Simulation summary

Within DFT (r2SCAN), a neutral C-on-N antisite (site 3 of 3) in Hf8C3N5 (P-1) (32-atom cell) is found to have an average outward relaxation of the first-neighbor shell around the defect of -0.006 Å and a maximum atomic displacement in the host lattice of 0.035 Å. Within MACE-MPA-0+D3(BJ) (machine-learned potential), a two-dimensional structure of GaS (P63mc, No. 186) (3 layers thick) is found to have a cleavage energy of 0.3 J/m². Within B3LYP, the neutral Ga vacancy (next to 4 As) in In2GaPAs2 (P1, No. 1) (supercell of 24 atoms) (remark: doubtful: the step to a band edge, which was taken from another method's bands, may not hold here) is found to have a computed HOMO-LUMO energy gap ΔEHL of 0.000 eV. A Sn substitutional on P in LiPF6 (R-3, No. 148) (1 in every 4, with +3% equibiaxial strain parallel to (0001) in the ordered crystal's frame) was studied in r²SCAN+rVV10, where its net spin magnetic moment per cell equals 0.989 Bohr magnetons and its maximum local spin moment equals 0.088 Bohr magnetons. Li2FeCoO4 (R-3m, No. 166) was studied in PBEsol0 (remark: doubtful), where its computed maximum bandgap in the neighbourhood of the Fermi energy equals 4.304 eV. A sheet of MoSSe (P-3m1) (2 layers) was studied in optB88-vdW, where its cleavage energy equals 0.5 J/m². Within DFT (PBE), Mg3ZnO4(1 1 0) surface (P4/mmm, No. 123) (slab thickness = 6.3 Å) is found to have an E_vac − E_VBM of 4.6 eV. Sr2MnSnO6 (P-3m1, No. 164) was studied in DFT (r2SCAN) (remark: doubtful: it includes the strain energy of another functional's geometry), where its formation enthalpy equals -2.4 eV atom⁻¹. Na2Cd3S4 (P-43m, No. 215) was studied in HSE06@PBE, where its computed electronic band gap equals 2.3 eV. A slab cut parallel to the (311) plane of Rh (ca. 11 Å thick, outermost rhodium exchanged for cobalt) was studied in DFT (r2SCAN) (remark: doubtful), where its vacuum work function equals 4.5 eV. Within DFT (r2SCAN), TiHfCN (R3m, No. 160) is found to have a computed electronic band gap of 0.0 eV. cubic CdSe(1 1 0) surface (F-43m, No. 216) (slab thickness = 6.5 Å) was studied in PET-OMat-S (machine-learned potential), where its surface energy γ equals 0.3 J/m². The (11-20) surface of NiFe (P-6m2) (8.6 Å film) was studied in DFT (PBE) (remark: doubtful: it includes the strain energy of another functional's geometry), where its surface energy γ equals 2.4 J/m². Within MS2, a slab cut parallel to the (001) plane of ZrC (ca. 9 Å thick, outermost zirconium exchanged for niobium) is found to have a vacuum work function of 3.9 eV. A Zn substitutional on Al in YIrAl (Imma, No. 74) (8.33% Zn-doped) was studied in DFT (PBEsol), where its mean density of states in a window of roughly ±0.4 eV centred on EF equals 0.625 states/eV per atom. Within DFT (PBEsol), the (001) surface of rock-salt HfC (Fm-3m) (16.1 Å film) is found to have a vacuum work function of 4.2 eV. Measurements on HfC (Fm-3m) find a work function of 4.63 eV. Within HSE06@PBE, HfSiO4 (Cmmm) is found to have a computed electronic band gap of 3.7 eV. As measured, HfSiO4 (amorphous) has a band gap of 6.0 eV. A Sb substitutional on Nb (site 1 of 2) in NbSiC2 (P3m1, No. 156) (site fraction 1/8) was studied in DFT (r2SCAN), where its a equals 3.224 Å, its length of lattice vector c equals 11.02 Å, its avg. dopant–NN distance (4 neighbors) equals 2.130 Å and its per-atom volume change ΔV/V0 equals 0.900 %. Within DFT (LDA), Ag3Cr3SeS2Te3 (Cm, No. 8) is found to have a mean interatomic distance between selenium and its 6 nearest neighbouring atoms of 2.662 Å and a mean interatomic distance between sulfur and its 6 nearest neighbouring atoms of 2.504 Å. Within PET-OMAD-S+D3(BJ) (machine-learned potential), MgZn2S2Se (P3m1, No. 156) is found to have an incompressibility of 68 GPa. Within RPBE, a S substitutional on P in Al5PAs4 (R3m, No. 160) (site fraction 1/4) (remark: doubtful) is found to have a net spin magnetic moment per cell of 0.254 Bohr magnetons and a maximum local spin moment of 0.010 Bohr magnetons. Within DFT (PBEsol), B3 MgSe(1 1 0) surface (slab thickness = 8.4 Å) is found to have an E_vac − E_CBM of 3.5 eV. Within DFT (LDA), a Si substitutional on B (site 3 of 4) in GaAlB4N6 (P3m1, No. 156) (6.25% Si-doped) is found to have a computed maximum bandgap in the neighbourhood of the Fermi energy of 1.879 eV and a computed HOMO-LUMO energy gap ΔEHL of 0.000 eV. Within PBE0@PBE, CsNiCl3-type CsCdBr3(10-10) surface (slab thickness = 19.8 Å) is found to have an E_vac − E_CBM of 2.1 eV.